DFT results

Crystal  Symmetry  Functional  Remark  Result  experiment
Ti2CBi  C2/m  r2SCAN+rVV10  the magnetic order is undecided  largest atomic magnetic moment 0.19 μB; magnetization 0.01 T; magnitude of the spin polarization at the Fermi level 0.00 %; energy gain of the FM state over the most stable alternative spin configuration -1 meV per magnetic atom  -
Sr2CoMnSi2O10  P21  r²SCAN  -  largest atomic magnetic moment 2.45 μB; magnetization 0.00 T; energy gain of the FM state over the most stable alternative spin configuration -2 meV per magnetic atom  -
KMnW2O8  C2/c  r²SCAN  -  largest atomic magnetic moment 3.23 μB; magnetization 0.00 T; energy gain of the FM state over the most stable alternative spin configuration -7 meV per magnetic atom  -
Ca7Mn16BeAs16  Pm  r²SCAN  -  largest atomic magnetic moment 4.07 μB; magnetization 0.00 T; energy gain of the FM state over the most stable alternative spin configuration -316 meV per magnetic atom  -
Ni2Mo3O11  P-1  r2SCAN+U+rVV10  -  largest atomic magnetic moment 1.68 μB; magnetization 0.00 T; energy gain of the FM state over the most stable alternative spin configuration -8.3 meV per magnetic atom  -
Hf2TiAl  I4/mmm  r²SCAN  the magnetic order is undecided  largest atomic magnetic moment 0.42 μB; magnetization 0.00 T; magnitude of the spin polarization at the Fermi level 0.00 %; energy gain of the FM state over the most stable alternative spin configuration -2 meV per magnetic atom  -
NaZr4N6  Cmcm  r²SCAN  -  largest atomic magnetic moment 0.59 μB; magnetization 0.00 T; energy gain of the FM state over the most stable alternative spin configuration -18 meV per magnetic atom  -
KGdH4  Pnma  r²SCAN  -  largest atomic magnetic moment 6.85 μB; magnetization 0.00 T; energy gain of the FM state over the most stable alternative spin configuration -5.2 meV per magnetic atom  -
MnRu15ZnGe15  R3  r2SCANh  -  largest atomic magnetic moment 3.82 μB; magnetization 0.08 T  -
CaLaCuGaO5  Cm  r²SCAN  -  largest atomic magnetic moment 0.51 μB; magnetization 0.00 T; energy gain of the FM state over the most stable alternative spin configuration -92 meV per magnetic atom  -
B2 ZrCo  Pm-3m  r²SCAN  -  largest atomic magnetic moment 1.50 μB; magnetization 0.35 T; magnitude of the spin polarization at the Fermi level 56 %; energy gain of the FM state over the most stable alternative spin configuration 17 meV per magnetic atom  -
Cu6PdO8  Immm  r²SCAN  -  largest atomic magnetic moment 0.57 μB; magnetization 0.00 T; magnitude of the spin polarization at the Fermi level 83 %  -
BaBiMn3AlO7  P31c  r2SCAN+U  -  largest atomic magnetic moment 3.99 μB; magnetization 0.00 T; energy gain of the FM state over the most stable alternative spin configuration -73 meV per magnetic atom  -
NbPtAl  Imma  r²SCAN  -  largest atomic magnetic moment 0.48 μB; magnetization 0.00 T; magnitude of the spin polarization at the Fermi level 0.00 %; energy gain of the FM state over the most stable alternative spin configuration -11 meV per magnetic atom  -
Ba3Nb32VO56  Pm  r²SCAN  the magnetic order is undecided  largest atomic magnetic moment 1.91 μB; magnetization 0.03 T  -
Fe7GaAl4  P-3m1  r²SCAN  -  largest atomic magnetic moment 2.63 μB; magnetization 1.29 T; magnitude of the spin polarization at the Fermi level 52 %; energy gain of the FM state over the most stable alternative spin configuration 23 meV per magnetic atom  -
TaFeAl  Cmcm  r²SCAN  -  largest atomic magnetic moment 2.36 μB; magnetization 0.00 T; magnitude of the spin polarization at the Fermi level 0.00 %; energy gain of the FM state over the most stable alternative spin configuration -38 meV per magnetic atom  -
Fe4GaAl6  I4mm  r²SCAN  -  largest atomic magnetic moment 2.20 μB; magnetization 0.00 T; magnitude of the spin polarization at the Fermi level 0.00 %; energy gain of the FM state over the most stable alternative spin configuration -36 meV per magnetic atom  -
iron phosphate  P-1  r2SCAN+U+rVV10  -  largest atomic magnetic moment 3.90 μB; magnetization 0.00 T; energy gain of the FM state over the most stable alternative spin configuration -22 meV per magnetic atom  FePO4 (Pnma): ordered moment = 4.15 μB (for Fe, at 2 K, by neutron diffraction, on a powder)
Ba5Tl3O  P4/nmm  r²SCAN  -  largest atomic magnetic moment 0.39 μB; magnetization 0.00 T; magnitude of the spin polarization at the Fermi level 0.00 %; energy gain of the FM state over the most stable alternative spin configuration -29 meV per magnetic atom  -
NiGe(OH)6  P21  r2SCANh  the magnetic order is undecided  largest atomic magnetic moment 1.72 μB; magnetization 0.00 T; energy gain of the FM state over the most stable alternative spin configuration 0.0 meV per magnetic atom  -
EuIn16Ga18GeAs36  Pm  r2SCAN+rVV10  the magnetic order is undecided  largest atomic magnetic moment 6.69 μB; magnetization 0.04 T; energy gain of the FM state over the most stable alternative spin configuration 0.0 meV per magnetic atom  -
NaCrTiO4  P21/m  r²SCAN  -  largest atomic magnetic moment 2.36 μB; magnetization 0.00 T; energy gain of the FM state over the most stable alternative spin configuration -14 meV per magnetic atom  -
NiTi7V7O24(PO4)  P1  r2SCAN+U  -  largest atomic magnetic moment 1.68 μB; magnetization 0.00 T; energy gain of the FM state over the most stable alternative spin configuration -2 meV per magnetic atom  -
TiCoPtGa  F-43m  r²SCAN  the magnetic order is undecided  largest atomic magnetic moment 1.71 μB; magnetization 0.42 T; magnitude of the spin polarization at the Fermi level 92 %; energy gain of the FM state over the most stable alternative spin configuration 5 meV per magnetic atom  -
beta-VTeO4  -  r²SCAN  the magnetic order is undecided  largest atomic magnetic moment 0.69 μB; magnetization 0.14 T; energy gain of the FM state over the most stable alternative spin configuration 0.0 meV per magnetic atom  -
CuTiVO6  P21  r²SCAN  -  largest atomic magnetic moment 0.91 μB; magnetization 0.00 T; energy gain of the FM state over the most stable alternative spin configuration -83.9 meV per magnetic atom  -
Mg2CoNiIr2  Ama2  r²SCAN  -  largest atomic magnetic moment 1.73 μB; energy gain of the FM state over the most stable alternative spin configuration -58 meV per magnetic atom  -
LiCu7Mo3O16(ClO4)  P1  HSE  the magnetic order is undecided  largest atomic magnetic moment 0.75 μB; magnetization 0.03 T  -
CrSi63  P-43m  r²SCAN  -  largest atomic magnetic moment 2.63 μB; magnetization 0.00 T; energy gain of the FM state over the most stable alternative spin configuration -14 meV per magnetic atom  -
Tl4Ru4O13  Pmma  r²SCAN  -  largest atomic magnetic moment 1.14 μB; magnetization 0.00 T; magnitude of the spin polarization at the Fermi level 0.00 %; energy gain of the FM state over the most stable alternative spin configuration -67 meV per magnetic atom  -
Sr16Co7PdMo8O48  P1  r2SCAN+U  the magnetic order is undecided  largest atomic magnetic moment 2.62 μB; magnetization 0.01 T; energy gain of the FM state over the most stable alternative spin configuration -13 meV per magnetic atom  -